First-principles data

According to HSE06, Y₃RuSn₃Ge₂ (P6̄2m, #189) has a mean density of states in a window of roughly ±0.2 eV centred on E_F of 0.413 states/eV per atom.
According to HSE12s, Sr₃PbCu₂O₆ (P1̄, #2) (P1̄ site ordering, fraction of unlike pairs = 39%) (remark: doubtful: the cell isn't fully relaxed) has a computed band gap of 1.53 eV.
According to r2SCAN, Ca₄Se₃ (R3̄m, #166) ((112̄0) in-plane biaxial strain of +0.5%) has a mean density of states in a window of roughly ±0.2 eV centred on E_F of 0.140 states/eV per atom, an E_strain of 0.323 meV/atom and an avg. in-plane stress (+ = tension) of 0.421 GPa.
According to GFN1-xTB (tight binding), Pt7Pb (Fm-3m) (-2% biaxial strain in the (110) plane) has an E_strain of -0.162 meV/atom and an avg. in-plane stress (+ = tension) of -0.504 GPa.
According to rigid-ion Morse (force field), Sr₂Zr₃O₈ (C2/m, #12) (remark: without LO-TO splitting) has a top zone-centre optical mode of 760 cm⁻¹.
According to PBEsol, In₂Al₃Ga₃P₆Sb₂ (Cm, #8) has an atomic volume of 23.6 Å³/atom.
According to HSE06, PdPtSe₂O₆ (P1̄, #2) has a computed minimum direct energy gap of 2.946 eV.
According to PBEsol, Ni₈CuAu₃ (P6̄m2, #187) has an atomic volume of 12.4 Å³/atom.
According to PBEsol, Zr₂PdNiSi₄ (Pm, #6) has an optical reflectivity at a wavelength of 589 nm of 54.67 %, a 589 nm refractive index of 3.762, an extinction coefficient k at 589 nm of 3.244, a 193 nm refractive index of 1.545 and an extinction coefficient k at 193 nm of 2.716.
According to r2SCAN+rVV10, Ti₁₀TaNb (C2/m, #12) ((001) in-plane biaxial strain of +2.4%) has a mean density of states in a window of roughly ±0.4 eV centred on E_F of 1.490 states/eV per atom, an E_strain of 2.815 meV/atom and an avg. in-plane stress (+ = tension) of 1.272 GPa.
According to PBEsol, K₃SiBr₇ (P4/mbm, #127) (remark: doubtful) has a hole eff. mass (directional harmonic avg.) of 1.129 m₀.
According to HSE06, CsCuC₂ (P4/mmm, #123) has a threshold energy for strong absorption (10 per micrometer) of 3.547 eV, an optical reflectivity at a wavelength of 589 nm of 8.539 %, a 589 nm refractive index of 1.826, an extinction coefficient k at 589 nm of 0.000, a 193 nm refractive index of 1.442 and an extinction coefficient k at 193 nm of 0.287.
According to PBEsol, Rb₂RuI₆ (Fm3̄m, #225) has a formation energy per atom of -0.89 eV per atom.
According to PBEsol, A15 V₃Pt (Pm3̄n, #223) has a mean density of states in a window of roughly ±0.2 eV centred on E_F of 1.371 states/eV per atom, a G_Hill of 107.0 GPa, a Hill-averaged Young's modulus of 279.4 GPa, a C11 of 432.4 GPa, a C12 of 144.1 GPa and a C44 of 87.43 GPa.
At the HSE06 level, MnFe8Ni3 (Pmmm) shows a magnetization M of 2.63 μB per atom.
According to TM, La₆HfNbBi₁₀ (P3̄1m, #162) (remark: doubtful: it includes the strain energy of another functional's geometry) has a formation energy per atom of -0.84 eV per atom.
At the r2SCAN+rVV10 level, Nb2Ir2GaBi (I-42d) (on the lattice of Nb2Co2GaBi) (remark: doubtful) shows a hole eff. mass (directional harmonic avg.) of 0.416 m₀.
At the r2SCAN0 level, Mg₈SeTe₇ (Pmm2, #25) (ε_[010] = +1.5%, uniaxial) shows a computed minimum direct energy gap of 3.974 eV.
At the PBEsol level, TbRu2GeC (Cmcm) shows a formation energy per atom of -0.49 eV per atom.
According to PBEsol, ScAu₃O₆ (P1̄, #2) has a G_Hill of 39.05 GPa, a Hill-averaged Young's modulus of 105.1 GPa, a VRH Poisson's ratio of 0.346, a longitudinal wave velocity of the polycrystalline aggregate of 4.271 km s⁻¹ and a transverse sound velocity v_t of the polycrystalline aggregate of 2.072 km s⁻¹.
At the r2SCAN level, spinel Ni₂GeO₄ (at a pressure of 7.5 GPa) shows an atomic volume of 9.6 Å³/atom.
According to HISS, RuCu₅Al₄ (P3m1, #156) has a computed band gap of 0.00 eV.
According to r2SCAN+D3(BJ)-ATM, tetragonal Y₂Ge₂O₇ has an atomic volume of 13.0 Å³/atom. Experimentally, it has a volume of 13.01 Å³/atom (295 K, diffraction).
According to r2SCAN, Mo3Co3Pt2 (Pmm2) has a magnetization M of 0.69 μB per atom.